Computed values

V2O5 [Pnma] | r2SCAN+rVV10 | volume: 12 Å³/atom; vs experiment: V2O5 (Pmmn): volume = 12.80 Å³/atom (292 K, diffraction)
Sc3AlC2 [P63/mmc] | r2SCAN meta-GGA | volume: 16 Å³/atom
TiZn3Ga3 [R-3m] | r2SCAN meta-GGA | volume: 16 Å³/atom
BiNb3O9 [P21/m] | r2SCANh | volume: 13 Å³/atom
Cu5O2(AsO4)2 [P-1] | HSE06 hybrid DFT | volume: 12 Å³/atom
LiRhGe4 [I4/mcm] | r2SCAN+rVV10 | volume: 16 Å³/atom
Aurivillius-phase SrBi2Ta2O9 [Cmc21] | r2SCAN+rVV10 | volume: 14 Å³/atom; vs experiment: volume = 14.20 Å³/atom (diffraction)
cristobalite-type BAsO4 | r2SCAN+rVV10 | volume: 11 Å³/atom; vs experiment: volume = 11.26 Å³/atom (diffraction)
Ho2Se3 [Fddd] | r2SCAN+rVV10 | volume: 28 Å³/atom
Mn2FeRh [F-43m] | r2SCAN meta-GGA | volume: 14 Å³/atom
Sr7CoRh8Te8O48 [P1] | HSE06 hybrid DFT | volume: 14 Å³/atom
spinel ZnGa2O4 [Fd-3m], no spin | r2SCAN+rVV10 | volume: 10 Å³/atom